First-principles data

[r²SCAN] NaBaAg (space group P-6m2, #187): magnetic moment = 0.00 μB/atom
[r2SCAN+rVV10] PbGe5Te6 (space group P3m1, #156): formation energy = -0.09 eV/atom
[r²SCAN] huntite-type NdAl3(BO3)4: electronic permittivity by r2SCAN = 3.13
[r²SCAN] BaLaIn2 (space group P4/mmm, #123): magnetic moment = 0.00 μB/atom
[r²SCAN] FeB-type YNi: formation energy = -0.37 eV/atom
[r²SCAN] AgCuI2 (space group P4/nmm, #129): electron effective mass = 0.28 m_e
[r²SCAN] Li2ZrN2 (space group P-3m1): calculated band gap = 2.12 eV
[HSE06] stannite Cu2ZnGeS4 (space group I-42m): volume = 18.9 Å³/atom
[HSE06] Th2PON (space group I-4m2, #119): calculated least direct gap = 1.46 eV, density = 9.26 g/cm³, energy above competing phases = 87 meV/atom
[r2SCAN+rVV10] ZrNiAl (space group P-62m, #189): volume = 15.7 Å³/atom
[r2SCAN+rVV10] KSnCl3 (space group R3c, #161): formation energy = -1.64 eV/atom
[r²SCAN] Li2PdH3 (space group Immm, #71): energy above competing phases = 16 meV/atom
[r²SCAN] Sr2TiGeO6 (space group P4/mmm, #123): static dielectric constant = 54.2
[r²SCAN] YCuAl3 (space group I4mm, #107): formation energy = -0.49 eV/atom
[r²SCAN] La12Sn4C3 (space group Im-3m, #229): volume = 29.6 Å³/atom
[optB86b-vdW] rhombohedral ZnIn2S4 (space group R3m, #160): volume = 23.0 Å³/atom [lab value: volume 22.65 Å³/atom (diffraction)]